TiO2 (P42/mnm): theory against experiment

Band gap. Experiment gives 3.03 eV (rutile) and 3.0 eV (rutile). Calculations give 3.43 eV with dielectric-dependent hybrid r2SCAN, 2.20 eV with r2SCAN+rVV10 and 3.37 eV with hybrid DFT (HSE06).